crystal; symmetry; system; method; remark; result; experimental value
Sn2SSe3; -; sheet; HSE06@PBE; -; calculated smallest direct gap 1.629 eV; -
monoclinic MgSr₂Cl₆; C2/m, #12; -; LDA; -; calculated smallest direct gap 4.036 eV; -
tetragonal AlCd₂AuTe₄; I4̄2m, #121; -; LDA; -; calculated smallest direct gap 0.278 eV; -
orthorhombic CaSe₂; Pna2₁, #33; -; DD-r²SCANH; -; calculated smallest direct gap 2.391 eV; -
orthorhombic PbGe₂Si₅; Pmm2, #25; under uniaxial strain of +2.4% in the [001] direction; HSE06; -; calculated smallest direct gap 0.789 eV; -
cubic calcia; Pm3̄m, #221; at 4 gigapascals; HSE06; -; "calculated smallest direct gap 4.836 eV; hole effective mass mh* harmonically averaged over directions 0.708 m₀"; CaO (NaCl type, Fm-3m) at ambient pressure: smallest direct gap 6.88 eV (single crystal, 2 K, direct gap at X point)
tetragonal ZnCuAgGeTe₄; I4̄, #82; (001) plane strained biaxially by -2%; HSE06; doubtful; calculated smallest direct gap 0.384 eV; -
monoclinic C₄H₃ClN₂; P2₁/c, #14; -; PBEsol+D3(BJ); -; calculated smallest direct gap 3.045 eV; -
rhombohedral CdSiF₆; R3̄, #148; -; BEEF-vdW; -; calculated smallest direct gap 5.090 eV; -
AgHgSI; Pmma; +0.8% biaxial strain in the (001) plane; SCAN; -; calculated smallest direct gap 1.667 eV; -
monoclinic Sc₃LaAs₄S₄; Pm, #6; -; M08-SO; -; calculated smallest direct gap 3.031 eV; -
SrAsH; R3m; +0.75% biaxial strain in the (0001) plane; PBEsol+D3; -; calculated smallest direct gap 1.458 eV; -
triclinic C₁₃H₁₂N₂O₂; P1̄, #2; at 1 gigapascals; HSE06+D3(BJ); doubtful: the cell isn't fully relaxed; calculated smallest direct gap 3.641 eV; -
triclinic C₄H₅N₃O₅; P1̄, #2; +1.5% biaxial strain parallel to (001), zero out-of-plane strain; DSH; -; calculated smallest direct gap 5.712 eV; -
Mg3P2O8; Cmce; on the lattice of Mg3V2O8; WC; -; calculated smallest direct gap 4.238 eV; -
BaSrSn2Br12; R-3m; -; HSE06; -; calculated smallest direct gap 2.370 eV; -
trigonal bismuth triselenide; P31c, #159; (101̄0) plane strained biaxially by +1%; revM06; -; calculated smallest direct gap 2.614 eV; unstrained Bi2Se3 (tetradymite, R-3m): band gap 0.27 eV (298 K)
21R-silicon carbide; -; shear strain of +4.5% between the [11̄00] and [112̄0] directions; HSE06; -; calculated smallest direct gap 3.834 eV; unstrained SiC (3C, F-43m): smallest direct gap 6.0 eV (298 K)
tetragonal thallium monotelluride; I4/mcm, #140; -; BLYP; doubtful: the gap is so narrow that the bands may be crossed or inverted; calculated smallest direct gap 0.294 eV; -
orthorhombic silver tetrathiophosphate; Pmn2₁, #31; uniaxial strain ∥ [010]: -3.6%, transverse dimensions constant; GGA-PBEsol; -; calculated smallest direct gap 1.165 eV; unstrained Ag3PS4 (Pmn21): band gap 2.43 eV (powder, diffuse reflectance)
Mg4HgPbSe4Te2; Cm; +3% biaxial strain in the (010) plane, other dimensions held; HSE06; -; "calculated smallest direct gap 1.927 eV; energy relative to the unstrained structure 14.00 meV atom⁻¹; mean biaxial stress (tension positive) 2.319 GPa"; -
trigonal Mo₂HfSe₈; P3̄m1, #164; -; rVV10; -; calculated smallest direct gap 0.408 eV; -
orthorhombic GaAlSc₃N₅; Imm2, #44; -; HSE06; -; calculated smallest direct gap 2.266 eV; -
orthorhombic Ge₂Si₇C; Imm2, #44; shear strain of +4.5% between the [010] and [100] directions; r²SCAN; doubtful: the gap is so narrow that the bands may be crossed or inverted; calculated smallest direct gap 0.015 eV; -
rhombohedral cobalt trichloride; R3̄, #148; -; rev-vdW-DF2; -; calculated smallest direct gap 1.116 eV; -
reidite (ZrSiO4); I41/a; -0.75% biaxial strain in the (110) plane; HSE06; -; "calculated smallest direct gap 6.147 eV; hole effective mass mh* harmonically averaged over directions 1.507 m₀; energy relative to the unstrained structure 1.708 meV atom⁻¹; mean biaxial stress (tension positive) -3.365 GPa"; -
Cu2SnS2Te; Imm2; -; HSE06; -; calculated smallest direct gap 0.818 eV; -
cubic Ta₃Ba₄LiO₁₂; Im3̄m, #229; -; DD-r²SCANH; -; "calculated smallest direct gap 5.194 eV; optical transition energy (median) 10.89 eV"; -
tetragonal MgPb₃Se₄; I4/mmm, #139; -; vdW-DF-cx; -; calculated smallest direct gap 0.534 eV; -
AgAuB2O4; C2; -; HSE06+D3; -; calculated smallest direct gap 3.744 eV; -
orthorhombic CdHgBeS₃; Imm2, #44; at the lattice parameters of BeHgZnS₃; rSCAN; -; calculated smallest direct gap 1.550 eV; -
orthorhombic PdCs₂Te₂; Immm, #71; -; HSE06; -; calculated smallest direct gap 2.175 eV; -